Computed values

Crystal & Space group & Case & Theory & Remark & Result & experimental value \\
\hline
MoReS4 & Pmma & sheet, 2 layers & rev-vdW-DF2 & - & D(E) averaged from about 0.2 eV below to about 0.2 eV above EF 0.497 states/eV per atom & - \\
Cr₂BaAs₂ & I4/mmm & - & PBEsol & not the ground state & D(E) averaged from about 0.2 eV below to about 0.2 eV above EF 0.784 states/eV per atom; spin polarization near the Fermi level -15.47 %; largest on-site spin moment 2.000 μB & ordered moment = 1.88 μB (ThCr2Si2 type tetragonal, for Cr, 2 K, powder neutron diffraction) \\
PtRu₃ & Imm2 & - & r2SCAN & - & D(E) averaged from about 0.2 eV below to about 0.2 eV above EF 1.045 states/eV per atom; average Fermi velocity 4.015 10⁵ m/s & - \\
VFe2Co & P4/mmm & (110) surface, 8.1 Å film & r2SCAN & doubtful & D(E) averaged from about 0.2 eV below to about 0.2 eV above EF 0.728 states/eV per atom; spin polarization near the Fermi level -25.14 %; largest on-site spin moment 2.676 μB & - \\
L10 VIr & P4/mmm & (110) face, 11.5 Å slab & r2SCAN & - & D(E) averaged from about 0.2 eV below to about 0.2 eV above EF 1.033 states/eV per atom & - \\
Co2C & Pnnm & (100) surface, 4.3 Å film & PBEsol & - & D(E) averaged from about 0.2 eV below to about 0.2 eV above EF 1.223 states/eV per atom; spin polarization near the Fermi level -57.21 %; largest on-site spin moment 0.904 μB & - \\
CdAgSb₃ & I4mm & - & rVV10 & - & D(E) averaged from about 0.2 eV below to about 0.2 eV above EF 0.468 states/eV per atom & - \\
BeGeAs₂ & R3m & - & RPBE & - & D(E) averaged from about 0.2 eV below to about 0.2 eV above EF 0.043 states/eV per atom & - \\
fluorite-type Al₂Pt & Fm3̄m & (111) face, 6.8 Å slab & PW91 & doubtful & D(E) averaged from about 0.2 eV below to about 0.2 eV above EF 0.412 states/eV per atom & - \\
V3B2 & P4/mbm & - & r2SCAN & - & D(E) averaged from about 0.2 eV below to about 0.2 eV above EF 0.331 states/eV per atom & - \\
Hf3NbC4 & R-3m & (11-20) surface, 8.1 Å film & r2SCAN & - & D(E) averaged from about 0.2 eV below to about 0.2 eV above EF 0.275 states/eV per atom & - \\
4H-Au & P6₃/mmc & (0001) face, 16.7 Å slab & rSCAN & - & D(E) averaged from about 0.2 eV below to about 0.2 eV above EF 0.295 states/eV per atom & - \\
CrB-type MoB & - & (001) face, 9.2 Å slab & r2SCAN & - & D(E) averaged from about 0.2 eV below to about 0.2 eV above EF 0.597 states/eV per atom & - \\
GaSe & P63/mmc & (10-10) surface, 6.5 Å film & revPBE+D3(BJ) & - & D(E) averaged from about 0.2 eV below to about 0.2 eV above EF 0.386 states/eV per atom & - \\
Te & - & (0001)-oriented film, roughly 8 Å in thickness, outermost Te sites occupied by Se & PBEsol & - & D(E) averaged from about 0.2 eV below to about 0.2 eV above EF 0.478 states/eV per atom & - \\
hexagonal NiSe & P63/mmc & (10-10) surface, 6.3 Å film & PW91 & - & D(E) averaged from about 0.2 eV below to about 0.2 eV above EF 0.825 states/eV per atom & - \\
GaCo₂As & - & (001)-oriented film, approximately 9 Å thick, indexed in the ordered unit cell, with Ni on the outermost Co sites & PBE & - & D(E) averaged from about 0.2 eV below to about 0.2 eV above EF 0.742 states/eV per atom & - \\
Nb₂AsP & Imm2 & (010) face, 6.8 Å slab & RPBE & - & D(E) averaged from about 0.2 eV below to about 0.2 eV above EF 0.561 states/eV per atom & - \\
Ga₆MnLa₂ & Fm3̄m & (111) face, 5.1 Å slab & LDA & - & D(E) averaged from about 0.2 eV below to about 0.2 eV above EF 0.723 states/eV per atom; spin polarization near the Fermi level -9.62 %; largest on-site spin moment 2.107 μB & - \\
rutile VO₂ & P4₂/mnm & (001) face, 4.2 Å slab & LDA & - & D(E) averaged from about 0.2 eV below to about 0.2 eV above EF 0.396 states/eV per atom; spin polarization near the Fermi level 81.38 %; largest on-site spin moment 0.653 μB & - \\
CrSi₂ & I4/mmm & - & PW91 & doubtful & D(E) averaged from about 0.2 eV below to about 0.2 eV above EF 0.098 states/eV per atom & - \\
MnPSe₃ & C2/m & - & LDA & - & D(E) averaged from about 0.2 eV below to about 0.2 eV above EF 0.409 states/eV per atom; spin polarization near the Fermi level 55.40 %; largest on-site spin moment 3.919 μB & MnPSe3 (R-3): ordered moment = 4.74 μB (for Mn, 4.2 K, neutron powder diffraction) \\
bcc Fe & - & - & optB88-vdW & - & D(E) averaged from about 0.2 eV below to about 0.2 eV above EF 0.964 states/eV per atom; average Fermi velocity 3.965 10⁵ m/s; spin polarization near the Fermi level 45.27 %; largest on-site spin moment 2.213 μB & ordered moment = 2.2 μB (for Fe, polarized neutron diffraction) \\
L10 NiCo & P4/mmm & (110) face, 10.3 Å slab & PBEsol & - & D(E) averaged from about 0.2 eV below to about 0.2 eV above EF 1.240 states/eV per atom; largest on-site spin moment 1.886 μB & - \\
orthorhombic MnP & Pnma & - & PBE & - & D(E) averaged from about 0.2 eV below to about 0.2 eV above EF 0.516 states/eV per atom; spin polarization near the Fermi level -49.23 %; largest on-site spin moment 1.478 μB & ordered moment = 1.3 μB (for Mn) \\
NiCoFe₂ & P4/mmm & - & r2SCAN & - & D(E) averaged from about 0.2 eV below to about 0.2 eV above EF 0.967 states/eV per atom; average Fermi velocity 3.154 10⁵ m/s; spin polarization near the Fermi level -71.63 %; largest on-site spin moment 2.999 μB & - \\
TaSe2 & P63/mmc & sheet, 2 layers & LDA & - & D(E) averaged from about 0.2 eV below to about 0.2 eV above EF 0.819 states/eV per atom & - \\
NbTiSi₄ & Amm2 & - & PBE & - & D(E) averaged from about 0.2 eV below to about 0.2 eV above EF 0.436 states/eV per atom & - \\
1T-NbSe₂ & - & nanosheet, 4 layers thick & LDA & - & D(E) averaged from about 0.2 eV below to about 0.2 eV above EF 0.560 states/eV per atom & - \\
B2 AlRu & Pm3̄m & (110) face, 6.3 Å slab & r2SCAN & - & D(E) averaged from about 0.2 eV below to about 0.2 eV above EF 0.820 states/eV per atom & - \\
CuBiOTe & P4/nmm & - & PBE+D3 & doubtful & D(E) averaged from about 0.2 eV below to about 0.2 eV above EF 0.064 states/eV per atom & - \\
AlInAsSb & R3m & - & LDA & - & D(E) averaged from about 0.2 eV below to about 0.2 eV above EF 0.442 states/eV per atom & - \\